Relaxed structures from a DFT study of Ga on Si's site in ZrSiO4 (I41/amd)

They can include metastable forms and reference structures, such as a clean host or a free molecule. Learned potentials proposed many of the starting structures, and made any amorphous part.

A periodic cell (GaO64Si15Zr16, charge +1), relaxed in DD-RSH-CAM with forces of up to 0.16 eV/Å left:
96
Lattice="6.6226 -6.6226 5.988 6.6226 6.6226 5.988 -6.6226 -6.6226 5.988" pbc="T T T"
O -1.239 -1.774 2.718
O 1.173 -1.617 2.665
Si -0.016 -1.661 3.772
Zr 3.407 1.645 3.827
O 3.293 -2.865 4.135
O 3.315 -0.451 4.184
O 0.024 -2.876 4.839
O 0 -0.464 4.865
Zr 0.013 -4.959 5.241
Si 3.298 -1.671 5.238
O 4.509 -4.972 5.608
O 2.095 -4.946 5.638
O -2.15 -4.963 5.662
O 4.59 1.656 5.705
O -4.62 -5.048 5.771
O 2.173 1.631 5.792
O 2.104 -1.675 6.341
O 4.518 -1.652 6.291
Si 3.312 -4.984 6.704
Zr 6.612 -1.566 6.652
Si -3.339 -4.986 6.76
Zr 0.004 -1.658 6.772
Si 3.403 1.64 6.807
Zr 6.571 4.915 6.81
O 6.621 -3.604 6.876
O -0.004 -6.15 7.129
O 0.005 -3.739 7.163
O 6.653 0.487 7.151
O 6.639 2.881 7.17
O 6.078 -6.117 7.669
O -3.304 -6.184 7.843
O 3.209 -6.206 7.761
O -3.381 -3.767 7.826
O 3.354 -3.793 7.807
O 3.393 0.432 7.871
O 3.379 2.851 7.866
Zr -3.319 -8.279 8.222
Zr 3.289 -8.302 8.23
Si 0.015 -4.954 8.217
Ga 7.013 -4.597 8.221
Zr 3.311 -1.667 8.242
Si 6.637 1.666 8.247
O -1.222 -8.199 8.591
O 1.197 -8.211 8.595
O 7.824 -1.727 8.639
O 5.407 -1.648 8.624
O -1.202 -1.598 8.692
O 1.202 -1.606 8.71
O 5.465 -5.475 8.87
O 1.232 -4.954 9.291
O -1.165 -4.939 9.312
O 5.441 1.651 9.334
O 7.851 1.659 9.301
O 7.99 -4.949 9.588
Si -0.013 -8.185 9.654
Zr 3.273 -5.019 9.652
Si 6.606 -1.68 9.705
Zr 9.932 1.657 9.694
Si -0.006 -1.58 9.795
Zr 3.336 1.637 9.755
O 3.312 -7.096 10.123
O 3.306 -2.888 10.13
O 9.912 -0.446 10.141
O 3.255 -9.514 10.184
O 9.991 -2.868 10.159
O 3.292 -0.463 10.169
O -0.02 -9.417 10.667
O 6.547 -2.945 10.717
O 0.003 -7.001 10.759
O -0.006 -2.822 10.842
O 6.629 -0.485 10.797
O -0.026 -0.392 10.93
Zr -0.04 -11.447 11.115
Si 3.308 -8.287 11.23
Zr 0.049 -4.921 11.222
Si 3.28 -1.686 11.226
Si 9.931 -1.658 11.222
Zr 6.759 -5.008 11.325
O 4.576 -4.991 11.527
O 2.146 -4.975 11.61
O 4.521 -8.303 12.311
O 2.1 -8.227 12.295
O 2.078 -1.664 12.322
O 4.502 -1.672 12.284
O 8.704 -1.709 12.269
O 11.122 -1.655 12.329
Si 3.387 -4.974 12.659
Zr 6.606 -1.635 12.689
O 6.657 -3.743 13.131
O 6.664 -6.16 13.17
O 3.359 -3.766 13.745
O 3.368 -6.17 13.76
Zr 3.316 -8.276 14.222
Si 6.658 -4.935 14.217
O 5.431 -4.927 15.263
O 7.85 -4.936 15.305

A periodic cell (GaO64Si15Zr16, charge -1), relaxed in DD-RSH-CAM with forces of up to 0.10 eV/Å left:
96
Lattice="6.6226 -6.6226 5.988 6.6226 6.6226 5.988 -6.6226 -6.6226 5.988" pbc="T T T"
O -1.21 -1.635 2.668
O 1.211 -1.634 2.669
Si 0 -1.653 3.738
Zr 3.288 1.655 3.788
O 3.31 -2.862 4.167
O 3.322 -0.451 4.167
O 0.001 -2.871 4.806
O 0 -0.466 4.837
Zr 0 -4.967 5.239
Si 3.312 -1.656 5.24
O -4.502 -4.968 5.643
O 4.502 -4.967 5.643
O -2.096 -4.967 5.674
O 2.097 -4.968 5.673
O 2.117 1.656 5.742
O 4.534 1.655 5.681
O 2.105 -1.657 6.313
O 4.517 -1.646 6.313
Si -3.315 -4.968 6.742
Si 3.315 -4.967 6.741
Zr 0 -1.66 6.724
Zr 6.624 -1.679 6.69
Zr 6.623 4.99 6.691
Si 3.339 1.655 6.772
O 6.622 -6.251 6.975
O 6.624 -3.685 6.976
O 0.001 -6.172 7.149
O 0.001 -3.763 7.148
O 6.623 0.446 7.165
O 6.623 2.865 7.165
O -3.331 -6.178 7.811
O 3.333 -6.178 7.811
O -3.333 -3.757 7.811
O 3.333 -3.757 7.811
O 3.344 0.442 7.84
O 3.344 2.868 7.84
Zr -3.321 -8.269 8.232
Zr 3.321 -8.269 8.236
Si 0 -4.967 8.234
Ga 6.623 -4.968 8.234
Zr 3.321 -1.665 8.234
Si 6.623 1.656 8.234
O -1.213 -8.246 8.627
O 1.214 -8.246 8.627
O -1.213 -1.689 8.627
O 1.213 -1.689 8.627
O 5.413 -1.677 8.657
O 7.834 -1.677 8.657
O -1.209 -4.967 9.303
O 1.21 -4.967 9.303
O 5.418 1.655 9.319
O 7.828 1.655 9.319
O 5.34 -4.967 9.492
O 7.906 -4.969 9.492
Si 0.001 -8.251 9.695
Si 0 -1.684 9.695
Si 6.623 -1.66 9.726
Zr 3.316 1.655 9.745
Zr 9.93 1.655 9.742
Zr 3.335 -4.968 9.778
O 3.313 -9.486 10.155
O 3.302 -7.073 10.155
O 3.301 -2.861 10.155
O 9.944 -2.861 10.155
O 3.313 -0.45 10.155
O 9.933 -0.45 10.155
O 0 -9.474 10.725
O 0 -0.462 10.725
O 0 -7.056 10.786
O 0 -2.878 10.787
O 6.624 -2.847 10.824
O 6.623 -0.442 10.795
Zr 0.001 -11.59 11.208
Si 3.311 -8.278 11.228
Zr 0.001 -4.968 11.228
Zr 6.622 -4.968 11.248
Si 3.311 -1.656 11.228
Si 9.935 -1.657 11.228
O 2.089 -4.967 11.669
O 4.506 -4.967 11.731
O 2.106 -8.268 12.3
O 4.518 -8.281 12.301
O 2.106 -1.666 12.3
O 4.519 -1.655 12.3
O 8.728 -1.655 12.301
O 11.139 -1.667 12.301
Zr 6.622 -1.652 12.712
Si 3.284 -4.967 12.761
O 6.624 -6.187 13.161
O 6.623 -3.748 13.161
O 3.279 -6.181 13.829
O 3.279 -3.754 13.828
Zr 3.302 -8.288 14.22
Si 6.623 -4.967 14.222
O 5.404 -4.967 15.283
O 7.842 -4.967 15.283

A periodic cell (GaO64Si15Zr16, net moment 1 μB), relaxed in DD-RSH-CAM with forces of up to 0.16 eV/Å left:
96
Lattice="6.6226 -6.6226 5.988 6.6226 6.6226 5.988 -6.6226 -6.6226 5.988" pbc="T T T"
O -1.201 -1.651 2.649
O 1.203 -1.65 2.65
Si 0 -1.652 3.736
Zr 3.3 1.653 3.789
O 3.326 -2.874 4.17
O 3.316 -0.46 4.164
O 0.001 -2.872 4.801
O 0 -0.464 4.832
Zr 0 -4.959 5.248
Si 3.312 -1.662 5.241
O -4.552 -5.014 5.677
O -2.122 -4.962 5.664
O 2.123 -4.962 5.664
O 4.553 -5.014 5.677
O 4.543 1.649 5.679
O 2.123 1.652 5.74
O 2.106 -1.664 6.318
O 4.522 -1.642 6.308
Si -3.329 -4.974 6.744
Si 3.331 -4.974 6.744
Zr 0 -1.659 6.729
Zr 6.624 -1.646 6.685
Zr 6.624 4.83 6.699
Si 3.344 1.652 6.771
O 6.624 -3.664 6.927
O 0.001 -6.162 7.136
O 6.623 -6.23 7.088
O 0.001 -3.756 7.146
O 6.623 0.432 7.162
O 6.623 2.829 7.163
O -3.339 -6.182 7.815
O 3.34 -6.182 7.815
O -3.344 -3.76 7.809
O 3.345 -3.76 7.809
O 3.347 0.443 7.844
O 3.358 2.866 7.838
Zr -3.314 -8.271 8.234
Zr 3.315 -8.271 8.235
Si 0.001 -4.963 8.225
Zr 3.316 -1.669 8.235
Si 6.623 1.621 8.246
Ga 6.623 -4.757 8.302
O -1.212 -8.233 8.611
O 1.214 -8.233 8.61
O -1.209 -1.666 8.644
O 1.21 -1.666 8.644
O 5.415 -1.683 8.652
O 7.832 -1.683 8.652
O -1.207 -4.971 9.298
O 1.208 -4.971 9.298
O 5.419 1.644 9.321
O 7.828 1.644 9.321
O 5.334 -4.949 9.495
O 7.913 -4.949 9.495
Si 0.001 -8.233 9.67
Si 0.001 -1.655 9.716
Si 6.623 -1.651 9.725
Zr 3.325 1.645 9.739
Zr 9.921 1.645 9.738
Zr 3.324 -4.969 9.778
O 3.298 -9.497 10.158
O 3.309 -7.082 10.152
O 3.285 -2.863 10.157
O 9.962 -2.863 10.157
O 3.312 -0.449 10.153
O 9.935 -0.449 10.153
O 0 -9.461 10.692
O 0 -7.055 10.777
O 0 -2.883 10.791
O 6.623 -2.846 10.816
O 0 -0.456 10.786
O 6.623 -0.436 10.794
Zr 0.001 -11.519 11.134
Si 3.312 -8.284 11.229
Zr 0.001 -4.995 11.198
Si 3.3 -1.655 11.226
Si 9.947 -1.655 11.226
Zr 6.623 -4.973 11.26
O 2.081 -4.973 11.667
O 4.501 -4.971 11.729
O 2.102 -8.264 12.295
O 4.518 -8.287 12.305
O 2.084 -1.655 12.297
O 4.505 -1.659 12.3
O 8.742 -1.659 12.301
O 11.162 -1.656 12.297
Zr 6.623 -1.643 12.693
Si 3.279 -4.971 12.759
O 6.624 -3.74 13.147
O 6.624 -6.181 13.152
O 3.276 -6.179 13.832
O 3.265 -3.756 13.826
Zr 3.308 -8.291 14.222
Si 6.623 -4.958 14.2
O 5.411 -4.951 15.274
O 7.835 -4.951 15.273

A periodic cell (GaO64Si15Zr16, charge +1, net moment 2 μB), relaxed in HSE06 with forces of up to 0.14 eV/Å left:
96
Lattice="6.6226 -6.6226 5.988 6.6226 6.6226 5.988 -6.6226 -6.6226 5.988" pbc="T T T"
O -1.212 -1.621 2.643
O 1.204 -1.631 2.649
Si -0.006 -1.635 3.732
Zr 3.345 1.649 3.799
O 3.318 -2.884 4.167
O 3.316 -0.451 4.169
O 0.002 -2.855 4.806
O -0.045 -0.413 4.806
Zr 0.003 -4.96 5.241
Si 3.304 -1.665 5.241
O -4.565 -5.025 5.7
O -2.114 -4.962 5.667
O 2.113 -4.964 5.67
O 4.557 -5.019 5.68
O 4.553 1.65 5.688
O 2.127 1.651 5.769
O 2.085 -1.656 6.315
O 4.518 -1.643 6.312
Si 3.331 -4.974 6.748
Zr -0.011 -1.663 6.74
Zr 6.618 -1.624 6.675
Zr 6.618 4.848 6.696
Si -3.322 -4.979 6.754
Si 3.362 1.652 6.792
O 6.614 -3.655 6.92
O -0.01 -6.172 7.132
O 6.633 -6.225 7.078
O -0.01 -3.749 7.143
O 6.622 0.435 7.17
O 6.62 2.845 7.173
O -3.333 -6.192 7.828
O 3.339 -6.179 7.838
O -3.359 -3.759 7.821
O 3.339 -3.763 7.83
O 3.359 0.436 7.858
O 3.372 2.875 7.852
Zr -3.312 -8.279 8.236
Zr 3.306 -8.282 8.235
Si -0.025 -4.963 8.214
Ga 6.817 -4.766 8.236
Zr 3.311 -1.66 8.232
Si 6.625 1.632 8.255
O -1.219 -8.227 8.611
O 1.22 -8.216 8.615
O -1.217 -1.67 8.645
O 1.216 -1.68 8.648
O 5.4 -1.69 8.642
O 7.832 -1.703 8.647
O -1.219 -4.968 9.301
O 1.187 -4.97 9.297
O 5.416 1.649 9.335
O 7.839 1.648 9.327
O 5.355 -4.949 9.394
O 7.936 -4.983 9.545
Si -0.002 -8.23 9.676
Si -0.002 -1.657 9.72
Si 6.612 -1.667 9.714
Zr 9.925 1.645 9.728
Zr 3.186 -4.973 9.771
Zr 3.327 1.645 9.754
O 9.926 -0.443 10.147
O 3.296 -9.495 10.161
O 3.322 -7.057 10.155
O 3.301 -2.891 10.159
O 9.959 -2.875 10.161
O 3.309 -0.453 10.154
O -0.004 -9.465 10.697
O -0.003 -7.036 10.779
O -0.002 -2.893 10.793
O 6.575 -2.907 10.775
O 6.625 -0.456 10.798
O -0.002 -0.448 10.79
Zr -0.007 -11.528 11.128
Si 3.313 -8.276 11.232
Zr -0.019 -4.983 11.228
Si 3.303 -1.665 11.228
Si 9.937 -1.655 11.224
Zr 6.684 -4.976 11.325
O 2.072 -4.973 11.66
O 4.52 -4.97 11.67
O 2.093 -8.252 12.295
O 4.526 -8.286 12.309
O 2.079 -1.66 12.298
O 4.516 -1.666 12.3
O 8.719 -1.669 12.296
O 11.155 -1.646 12.303
Si 3.306 -4.97 12.736
Zr 6.611 -1.641 12.705
O 6.637 -6.184 13.165
O 6.638 -3.739 13.157
O 3.293 -6.185 13.812
O 3.282 -3.752 13.807
Zr 3.306 -8.286 14.221
Si 6.631 -4.958 14.225
O 5.401 -4.954 15.279
O 7.855 -4.954 15.287

A periodic cell (GaO64Si15Zr16, charge +1, net moment 2 μB), relaxed in DD-RSH-CAM:
96
Lattice="6.6226 -6.6226 5.988 6.6226 6.6226 5.988 -6.6226 -6.6226 5.988" pbc="T T T"
O -1.204 -1.627 2.646
O 1.199 -1.643 2.652
Si -0.005 -1.638 3.734
Zr 3.341 1.647 3.806
O 3.316 -2.875 4.166
O 3.318 -0.456 4.17
O 0 -2.849 4.81
O -0.041 -0.419 4.803
Zr 0.006 -4.961 5.24
Si 3.303 -1.664 5.24
O -4.558 -5.018 5.694
O -2.122 -4.964 5.668
O 2.119 -4.968 5.669
O 4.549 -5.009 5.679
O 4.548 1.649 5.692
O 2.135 1.648 5.776
O 2.093 -1.653 6.315
O 4.512 -1.647 6.31
Si 3.329 -4.972 6.747
Zr -0.01 -1.666 6.738
Zr 6.616 -1.624 6.674
Zr 6.617 4.833 6.699
Si -3.326 -4.979 6.75
Si 3.362 1.651 6.797
O 6.62 -3.653 6.91
O -0.01 -6.163 7.131
O 6.65 -6.223 7.097
O -0.011 -3.756 7.144
O 6.621 0.44 7.168
O 6.618 2.834 7.17
O -3.344 -6.184 7.825
O 3.34 -6.171 7.836
O -3.364 -3.767 7.82
O 3.324 -3.767 7.828
O 3.364 0.443 7.862
O 3.374 2.866 7.855
Zr -3.316 -8.281 8.235
Zr 3.308 -8.282 8.235
Si -0.029 -4.964 8.213
Ga 6.849 -4.738 8.234
Zr 3.31 -1.661 8.233
Si 6.626 1.629 8.254
O -1.213 -8.226 8.606
O 1.211 -8.216 8.612
O -1.211 -1.669 8.644
O 1.206 -1.677 8.649
O 5.406 -1.693 8.644
O 7.823 -1.708 8.649
O -1.216 -4.969 9.301
O 1.177 -4.972 9.296
O 5.427 1.646 9.335
O 7.833 1.646 9.324
O 5.366 -4.935 9.372
O 7.934 -4.973 9.557
Si -0.004 -8.227 9.67
Si -0.004 -1.657 9.721
Si 6.612 -1.67 9.718
Zr 9.924 1.646 9.731
Zr 3.176 -4.973 9.769
Zr 3.33 1.645 9.755
O 9.928 -0.452 10.148
O 3.297 -9.485 10.16
O 3.317 -7.062 10.154
O 3.297 -2.886 10.159
O 9.962 -2.871 10.162
O 3.305 -0.462 10.156
O -0.007 -9.454 10.691
O -0.006 -7.042 10.776
O -0.005 -2.888 10.794
O 6.575 -2.902 10.776
O -0.005 -0.458 10.795
O 6.625 -0.465 10.799
Zr -0.01 -11.519 11.121
Si 3.311 -8.274 11.231
Zr -0.017 -4.984 11.227
Si 3.3 -1.668 11.228
Si 9.939 -1.657 11.225
Zr 6.694 -4.976 11.336
O 2.08 -4.973 11.663
O 4.51 -4.972 11.663
O 2.097 -8.25 12.294
O 4.516 -8.285 12.309
O 2.082 -1.668 12.298
O 4.506 -1.664 12.3
O 8.728 -1.67 12.296
O 11.15 -1.651 12.302
Si 3.311 -4.972 12.736
Zr 6.612 -1.637 12.7
O 6.637 -6.177 13.167
O 6.638 -3.746 13.158
O 3.297 -6.178 13.813
O 3.289 -3.761 13.808
Zr 3.305 -8.285 14.222
Si 6.633 -4.957 14.224
O 5.413 -4.954 15.279
O 7.844 -4.953 15.289
